Within GW (G₀W₀@HSE06), NaH<sub>3</sub>N<sub>3</sub>C<sub>3</sub>O<sub>3</sub>Cl (R3m) is found to have a computed VBM–CBM gap of 9.0 eV. Within HSE, Er2ScInO (P4/mmm) is found to have a computed VBM–CBM gap of 0.0 eV. Within SG4, In<sub>2</sub>NiIrMg<sub>4</sub> (P-6m2) is found to have a computed VBM–CBM gap of 0.0 eV. Within HSE, Y<sub>2</sub>TeSeF<sub>2</sub> (C2/m) is found to have a computed VBM–CBM gap of 1.6 eV. ZrS<sub>2</sub> (R-3m) (-1% biaxial strain in the (0001) plane) was studied in HSE06+D3(BJ), where its computed VBM–CBM gap equals 1.4 eV. Measurements on unstrained ZrS2 (P-3m1) find a band gap of 1.82 eV. Cu<sub>4</sub>ScMg (F-43m) (+1% uniaxial strain along [111]) was studied in HSE, where its computed VBM–CBM gap equals 0.0 eV. AlTi (Pnma) was studied in HSE12s, where its computed VBM–CBM gap equals 0.0 eV. Experiment gives AlTi (P4/mmm) a band gap of 0 eV (metallic, no gap). Within HSE12, ZnNiPtAg (I-4m2) is found to have a computed VBM–CBM gap of 0.0 eV. Fe<sub>2</sub>Mn<sub>4</sub>GeSi (P-4m2) was studied in PBEsol+DMFT, where its computed VBM–CBM gap equals 0.0 eV. cubic Cs2NaAlF6 (Fm-3m) (-1% biaxial strain in the (001) plane) was studied in r²SCAN, where its computed VBM–CBM gap equals 8.0 eV. Within r²SCAN, In<sub>6</sub>N<sub>3</sub>PAs<sub>2</sub> (P31m) (at 4 GPa) is found to have a computed VBM–CBM gap of 0.0 eV. Hg<sub>2</sub>As<sub>3</sub>Br (C2/c) was studied in HSE, where its computed VBM–CBM gap equals 1.5 eV. Within PBEsol+D3(BJ)-ATM, AlNaAsH (P6<sub>3</sub>mc) (at 12 GPa) is found to have a computed VBM–CBM gap of 1.4 eV. Mg<sub>2</sub>Si (Fm-3m) (+1% biaxial strain in the (110) plane) was studied in HSE, where its computed VBM–CBM gap equals 0.6 eV. As measured, unstrained Mg2Si (Fm-3m) has a band gap of 0.77 eV (extrapolated to 0 K). Within HSE, Ga<sub>3</sub>RhLa (I4mm) (on the lattice of LaRhSi3) is found to have a computed VBM–CBM gap of 0.0 eV. Within revTPSS, Al<sub>4</sub>ScAs<sub>5</sub> (I-4) is found to have a computed VBM–CBM gap of 1.7 eV. GaAl2P3 (C2221) was studied in r²SCAN, where its computed VBM–CBM gap equals 1.9 eV. Bi2SeSTe (No. 8) was studied in rVV10, where its computed VBM–CBM gap equals 0.7 eV. Within HSE, SnCoLi<sub>2</sub>O<sub>4</sub> (P2/m) is found to have a computed VBM–CBM gap of 3.4 eV. Sr2GeTe2F2 (P-4m2) was studied in HSE, where its computed VBM–CBM gap equals 1.5 eV. Na2LiSbSe4 (I-4) was studied in HSE, where its computed VBM–CBM gap equals 2.5 eV. Within r²SCAN, Sr2Mg2PdPtSi4 (C222) is found to have a computed VBM–CBM gap of 0.0 eV. Within DD-r²SCANH, alpha-V<sub>2</sub>O<sub>5</sub> (Pmmn) is found to have a computed VBM–CBM gap of 4.0 eV. Experiment gives V2O5 (Pmmn) an optical gap of 2.2 eV (orthorhombic, single crystal, optical absorption edge). Within HSE, Cd<sub>5</sub>Se<sub>2</sub>Te<sub>3</sub> (R3m) is found to have a computed VBM–CBM gap of 1.0 eV. When CdSe0.4Te0.6 (alloy) is measured, the band gap is 1.32 eV (minimum of gap versus composition).